crystal & space group & system & measured & method & result \\
\hline
Ta$_{3}$B$_{2}$As$_{2}$ & P-6m2 & - & - & GGA-PBE & computed band gap E$_{g}$ 0.0 eV \\
Na$_{3}$RhH$_{4}$ & Cmcm & - & - & r²SCAN & cell volume per atom 13 Å^3/atom \\
KNiRuO$_{4}$ & P-1 & transition: Curie & - & r²SCAN+U fit to orders, mean field & T$_{C}$^MFA (total-energy mapping) 376 K \\
Li$_{2}$WO$_{4}$ & Fd-3m & gap: HSE06, wavelength: 589, thickness: 500 & Li2WO4 (R-3): refractive index 1.658 (powder, at 589 nm, in the basal plane, grain immersion) & an independent-particle absorption spectrum (r²SCAN, shifted to HSE06's gap) & computed absorption onset offset E$_{onset}$ − E$_{g}$ 0.00 eV; polarization anisotropy of the absorption onset 0.00 eV; abs. coeff. (589 nm) 0.00 per μm; maximum theoretical power conversion efficiency (PCE) of a solar absorber layer 500 nm thick 0.0 %; refractive index at 589 nm 1.96; 589 nm birefringence 0.000 \\
CaPtBi & F-43m & - & - & r²SCAN & ρ 9.58 g/cm³; energy relative to competing phases 30 meV per atom; crystal binding energy relative to isolated atoms 4.19 eV atom⁻¹; density of states at the Fermi level 0.64 per eV per atom \\
CsPdF$_{6}$ & R-3 & - & - & r²SCAN & cell volume per atom 17 Å^3/atom \\
RbSc(SO$_{4}$)$_{2}$ & P-3c1 & - & - & an optimally tuned hybrid (PBE-based, with a spin-orbit correction) & computed E$_{g}$^dir − E$_{g}$ (optimally tuned hybrid) 0.04 eV \\
Mn5Co3Si2 & I41md & - & - & r²SCAN+rVV10 & ρ 7.08 g/cm³; crystal binding energy relative to isolated atoms 4.53 eV atom⁻¹; density of states at the Fermi level 0.39 per eV per atom \\
YbIr & Pm-3m & - & - & GGA-PBE & E$_{f}$ -0.4 eV atom⁻¹ \\
TiV$_{2}$O$_{6}$ & Pmn2$_{1}$ & double counting: following, kelvin: 600 & - & PBEsol+DMFT at 600 K, paramagnetic & paramagnetic bandgap E$_{g}$ calculated with DMFT 0.5 eV; largest dynamically screened local magnetic moment along a single axis in the paramagnetic phase (DMFT) 1.0 μ_B; largest single-axis instantaneous local moment from dynamical mean-field theory 1.55 μ_B \\
MnRe$_{2}$O$_{6}$ & C2/m & - & - & r²SCAN+U & E$_{f}$ -1.8 eV atom⁻¹ \\
Mn(NH3)S & P21/m & - & - & r²SCAN+rVV10 & energy relative to competing phases 2 meV per atom \\